[PBEsol+DMFT at 600 K] CrTiNb₈O₇ (P4/mmm), double counting: following, bands: pbesol, kelvin: 600: magnetic ions' share of the states at the poorer edge of the gap by DMFT, taken as 0 if there is no gap or a wide band sets it = 0.00 %
[r²SCAN+U] Cr2TeO6 (P42/mnm): volume = 10 Å³/atom; vs lab value: volume = 10.35 Å³/atom (diffraction)
[PBEsol] Li₂SrNiCuN₂ (I4̄m2): formation energy = -0.5 eV/atom
[r²SCAN+U] RbBaNiIrO6 (R-3m): volume = 14 Å³/atom
[r2SCAN] platinum monoboride (P6₃/mmc): shear modulus = 50 GPa, Young's modulus = 140 GPa
[r2SCAN] Sc₂Fe₃Si₃ (C2/m), no spin: calculated band gap = 0.0 eV
[r2SCAN] CuGeC (P-3m1): density = 6.12 g/cm³, energy above competing phases = 346 meV/atom, cohesive energy = 4.78 eV/atom, states at Fermi level = 0.26 per eV per atom
[r²SCAN+U] SrNi(SeO4)2 (R-3), (10-14) surface: ionization energy = 7.9 eV
[r2SCAN] YMnC₂ (Amm2): volume = 13 Å³/atom
[r²SCANh] niobium dioxide (P1̄): volume = 14 Å³/atom; vs lab value: NbO2 (I41/a): volume = 11.71 Å³/atom (diffraction)
[DD-r²SCANH with spin-orbit coupling] molybdenum tetrasulfide (P1): excess of the least direct gap over the band gap by DD-r2SCANH = 0.03 eV
[r2SCAN] Rb10MoAs14O2S2I2 (P1): volume = 37 Å³/atom
[r²SCAN with spin-orbit coupling, self-consistent] Fe₈Pd₉Pt₉ (P4/m): self-consistent anisotropy constant K in r2SCAN = 4.72 MJ/m³, self-consistent anisotropy energy per magnetic atom in r2SCAN = 1.376 meV
[r2SCAN] Zr₃MoN₅ (Cmcm): volume = 12 Å³/atom
[r2SCAN] VCr3Ni3 (Cm) (remark: the magnetic order is undecided): net magnetic moment = 0.1 μB/atom
[r²SCAN+rVV10] Ni₃GeS₅ (P1̄): net magnetic moment = 0.0 μB/atom
[r2SCAN] Zr₂RuO₆ (Pmn2₁): formation energy = -2.8 eV/atom
[the learned potential PET-MAD, at its own relaxed structure and not DFT's] AgAl₃O₅ (P2₁/c): volume in a learned potential, at its own relaxed structure = 9.87 Å³ per atom, formation energy in a learned potential, at its own relaxed structures = -2.761 eV per atom, energy above rivals in a learned potential, at its own relaxed structures = 43 meV per atom
[r2SCAN] LiBe₄H₅(BH₄)₄(103) surface (I4) (remark: perhaps lowered by a distortion): surface energy = 0.0 J/m2
[r2SCAN] cubic zirconium carbide: bulk modulus = 231 GPa; vs lab value: bulk modulus = 214.2 GPa (NaCl type (B1), 298 K, sample density 6.118 g/cm3)
[r²SCAN+U] SrFe4O7 (C2/c): formation energy = -1.9 eV/atom
[r²SCAN+rVV10] Ti3NbP5 (C2/m): formation energy = -0.9 eV/atom
[r2SCAN] Ti₁₅MnC₁₅H (R3̄m): density = 4.92 g/cm³, energy above competing phases = 35 meV/atom, cohesive energy = 6.83 eV/atom, states at Fermi level = 0.24 per eV per atom
[r2SCAN] Ti₂W₂C₃ (R3̄m): net magnetic moment = 0.0 μB/atom
[r2SCAN] ScTiMn₄ (R3m): shear modulus = 71 GPa, Young's modulus = 150 GPa
[r²SCAN+U] Cd₄Zn₇CoMo₁₂O₄₈ (P1): formation energy = -1.8 eV/atom
[r2SCAN] ThGaSi (Imma): density = 8.53 g/cm³, energy above competing phases = 9 meV/atom, cohesive energy = 5.16 eV/atom, states at Fermi level = 0.58 per eV per atom
[r2SCAN] CaCl₂F₈ (C2/c): density = 2.64 g/cm³, energy above competing phases = 23 meV/atom, cohesive energy = 2.69 eV/atom
[r²SCAN+rVV10] MgTe (R3m): net magnetic moment = 0.0 μB/atom
[r2SCAN] HfSi₂N₄ (Pnma): density = 6.36 g/cm³, energy above competing phases = 133 meV/atom, cohesive energy = 6.33 eV/atom
[PBEsol with ACBN0's U's] KLaReTcO₆ (C2/m): mean U of the most electronegative anion's p shell by ACBN0 = 7.1 eV
[r2SCAN] Sr₂NiO₄ (Fd3̄m): largest atomic moment = 2.03 μB, magnetisation = 0.44 T, size of the spin polarisation at Fermi level = 100 %, lead of parallel spins over the best other order = 7 meV per magnetic atom